Nb9FeRu2 [C2/m] was studied in HSE06 hybrid DFT, where its average volume per atom equals 16.3 Å^3/atom.
Cu3Sn [P63/mmc] was studied in HSE06 hybrid DFT, where its average volume per atom equals 14.4 Å^3/atom. When Cu3Sn (Cmcm) is measured, the volume is 14.29 Å³/atom (293 K, diffraction).
BrCsH2Sn [Cm] was studied in PBEsol+D3, where its average volume per atom equals 26.6 Å^3/atom.
NaAgGa2O4 [R-3m] (1 + 1 superlattice) was studied in GGA-PBEsol, where its average volume per atom equals 12.1 Å^3/atom.